Calculated properties

With PBEsol, we obtain for the (11-20) face of B2AsSb (space group R3m, no. 160) (thickness t = 5.3 Å) a WF of 5.35 eV.
With LDA, we obtain for the (010) surface of HfTiSi2 (space group Pmc21) (10.2 Å film) a WF of 4.16 eV.
Calculations on the (10-10) face of α-hafnium (thickness t = 11.0 Å) with PBE yield a WF of 3.90 eV. Experiment gives Hf (P63/mmc) a work function of 3.53 eV (thermal work function, thermionic).
Calculations on the (11-20) face of InNbSi2 (space group R3m, no. 160) (thickness t = 6.9 Å) with PBEsol yield a WF of 4.56 eV.
With r2SCAN, we obtain for the (110) surface of BaSrSi4 (space group C2221) (6.7 Å film) a WF of 3.32 eV.
With PBEsol, we obtain for the (010) surface of TaWGeSi3 (space group Amm2) (4.6 Å film) a WF of 4.50 eV.
Calculations on the (010) face of ordered Hf0.5Ti0.5Si2 (space group Amm2, no. 38) (thickness t = 7.2 Å) with RPBE yield a WF of 4.43 eV.
Calculations on the (100) face of TaNiAl2 (space group I-4m2, no. 119) (thickness t = 5.6 Å) with LDA yield a WF of 4.55 eV.
Calculations on the (100) face of ScVSi2 (space group Pmn21, no. 31) (thickness t = 3.6 Å) with WC yield a WF of 3.95 eV.
With PBEsol, we obtain for a (001) film of Mn2Fe3 (parent-cubic {310} orientation, thickness of about 13 Å, with replacement of the outermost manganese by cobalt) a WF of 4.43 eV.
Calculations on the (11-20) face of ordered Hf0.5Zr0.5Se2 (space group R-3m, no. 166) (thickness t = 5.0 Å) with PBE (remark: doubtful) yield a WF of 4.71 eV.
With PBEsol, we obtain for the (11-20) face of ordered PtNiGe0.5Si0.5 (space group P3m1, no. 156) (thickness t = 7.8 Å) a WF of 4.98 eV.
Calculations on the (100) face of MoPtNi (space group Imm2, no. 44) (thickness t = 5.4 Å) with LDA yield a WF of 4.86 eV.
With PBE, we obtain for the (110) face of ScVSi4 (space group F222, no. 22) (thickness t = 6.2 Å) a WF of 3.97 eV.
With r2SCAN, we obtain for the (010) surface of Ti2SiGe (space group P-6m2) (5.2 Å film) a WF of 3.90 eV.
With r2SCAN+D3(BJ), we obtain for the (001) face of Al2Cu (space group Immm, no. 71) (thickness t = 8.3 Å) a WF of 4.17 eV.
Calculations on the (110) face of fluorite-type lanthanum dihydride (space group Fm-3m, no. 225) (thickness t = 7.9 Å) with revPBE+D3(BJ) yield a WF of 1.73 eV.
With PBEsol, we obtain for the (11-20) face of Ni2AuAlSb2 (space group R3m, no. 160) (thickness t = 6.2 Å) a WF of 4.69 eV.
Calculations on a sheet of graphite (C) (space group P63/mmc) (5 layers) with HSE06 (remark: doubtful) yield a WF of 4.37 eV. As measured, C (graphene, P63/mmc) has a work function of 4.6 eV (monolayer).
With r2SCAN, we obtain for the (110) face of η-AuSn4 (space group Ccce, no. 68) (thickness t = 8.5 Å) a WF of 4.20 eV.
With PBE+rVV10L, we obtain for the (001) face of ferrite (iron) (thickness t = 9.9 Å) a WF of 3.98 eV. When it is measured, the work function is 4.4 eV ((001) face, approximate value).
Calculations on the (110) face of ordered Hf0.5Zr0.5C (space group P4/mmm, no. 123) (thickness t = 4.6 Å) with PW91 yield a WF of 3.02 eV.
Calculations on a (11-20) film of TiS (titanium monosulfide) (approximately 8 Å thick, with O on the outermost S sites) with LDA yield a WF of 3.34 eV.
Calculations on the (100) surface of BaCu2PAs (space group I4mm) (4.1 Å film) with PBEsol yield a WF of 4.50 eV.